Computed values

AlAsGa₂Sb₂ (space group Imm2, #44) (+1.5% shear strain between [001] and [100]) was studied in GGA-PBEsol (remark: doubtful: the gap is so narrow that the bands may be crossed or inverted), where its calculated Eg equals 0.02 eV. Within MACE-MPA-0 (machine-learned potential), Hg₆S₃Se₂Te (space group P3m1, #156) is found to have a K0 of 41 GPa. AlCo₂Ir (space group Immm, #71) (-1% uniaxial strain along [100]) was studied in MACE-MPA-0 (machine-learned potential), where its strain energy equals 0.580 meV/atom and its uniaxial stress (tension positive) equals -1.524 GPa. Cd₅Te₆Zn (space group P31m, #157) (-2% biaxial strain in the (0001) plane) was studied in GGA-PBEsol, where its strain energy equals 6.603 meV/atom and its mean in-plane stress (negative in compression) equals -1.621 GPa. Within GGA-PBEsol, yttrium niobate (YNbO₄) (space group P4̄m2, #115) (remark: doubtful) is found to have a mh* (harmonic average over directions) of 1.367 m_0. Sr2CaF6 (space group Immm) (at 10 GPa) was studied in HSE, where its calculated Eg equals 9.78 eV. Within GW (G0W0@PBE), HfPtS4 (space group P2/m) (remark: doubtful: the step to a band edge, which was taken from another method's bands, may not hold here) is found to have a calculated smallest direct gap of 1.472 eV. Within optB88-vdW, barium monosilicide (BaSi) (space group Cmcm, #63) (remark: doubtful) is found to have a mean magnitude of the group velocity on the Fermi surface of 3.040 10⁵ m/s. γ-indium monoselenide (space group R3m, #160) was studied in PBEsol+D3(BJ), where its shear modulus (VRH average) equals 17.38 GPa, its E_Hill equals 44.65 GPa, its stiffness matrix element C11 equals 68.64 GPa, its stiffness matrix element C12 equals 24.57 GPa and its stiffness matrix element C13 equals 19.77 GPa. Within r²SCAN, AlN₂Sc (space group P6̄m2, #187) is found to have a mh* (harmonic average over directions) of 0.401 m_0. lithium metal (Li) (space group Im3̄m, #229) was studied in PET-OMAD-S (machine-learned potential), where its shear modulus (VRH average) equals 3.24 GPa, its E_Hill equals 9.00 GPa, its stiffness matrix element C11 equals 13.54 GPa, its stiffness matrix element C12 equals 13.12 GPa, its stiffness matrix element C44 equals 9.83 GPa and its polycrystalline Poisson's ratio ν (Hill average) equals 0.387. In experiments on it, the shear modulus is 4.4 GPa (Voigt-Reuss-Hill average of measured elastic constants), the Young's modulus is 11.7 GPa (bcc), the C11 is 13.5 GPa (cubic, single crystal, 298 K, adiabatic), the C12 is 11.3 GPa (bcc, single crystal, 195 K, adiabatic), the C44 is 8.8 GPa (298 K, EBSD-coupled nanoindentation) and the Poisson's ratio is 0.3734 (298 K, quasi-isotropic). lead scandium niobate (Pb₂ScNbO₆) (space group P4/mmm, #123) (on the lattice of Ca2ScNbO6) was studied in r²SCAN, where its mean nearest-neighbour (NN) spacing equals 2.118 Å and its average distance from the Pb site to its 4 nearest neighbors equals 2.684 Å. Within PBE+D3, beta-silver bismuth selenide is found to have an average volume per atom of 24.5 Å³/atom. Experiment gives it a volume of 24.77 Å³/atom (diffraction). Within PET-OMat-S (machine-learned potential), cobalt distannide (CoSn₂) (space group I4/mcm, #140) (+1.5% biaxial strain in the (001) plane) is found to have a frequency of the lowest Γ-point optical mode (negative values denote imaginary frequencies) of 93.82 cm⁻¹. Within GGA-PBE, Ni2Al5 (space group R-3m) (+0.8% biaxial strain in the (0001) plane) is found to have a calculated Eg of 0.00 eV. Within B3LYP, GeS₂Se₂Sn (space group Pm, #6) (+1.6% uniaxial strain along [001]) is found to have a calculated smallest direct gap of 1.518 eV. Within SevenNet-0+D3(BJ) (machine-learned potential), double perovskite Ba₂NbO₆Sc is found to have a K0 of 146 GPa. Al₂GaO₆Sc (space group R3, #146) was studied in MACE-MPA-0+D3(BJ) (machine-learned potential), where its formation energy equals -3.05 eV/atom. MgO₂Pt (space group R3̄m, #166) was studied in SevenNet-0 (machine-learned potential), where its frequency of the lowest Γ-point optical mode (negative values denote imaginary frequencies) equals -55.21 cm⁻¹. Within GGA-PBEsol, Cu3Au-type Ag₃Au is found to have a K0 of 133 GPa. Cu₂InO₄Y (space group C2/m, #12) was studied in GGA-PBEsol, where its formation energy equals -1.79 eV/atom. Within GGA-PBEsol, InVSe4 (space group P21/c) (+0.5% uniaxial strain along [010]) is found to have a unit-cell parameter a of 6.259 Å, a cell parameter along the b axis of 6.377 Å, a unit-cell edge length c of 6.353 Å, a ρ_calc of 6.312 g/cm3, a mean nearest-neighbour (NN) spacing of 2.509 Å and a shortest Se–X distance (X in the first shell) of 2.441 Å. Within GGA-PBEsol, lithium metatitanate (Li₂TiO₃) (space group Immm, #71) (+3.38% shear strain between [001] and [100]) is found to have a strain energy of 1.231 meV/atom and a τ of 1.348 GPa. Ti3Co3GeSi2 (space group P-62m) was studied in WC (remark: doubtful: it includes the strain energy of another functional's geometry), where its formation energy equals -0.75 eV/atom.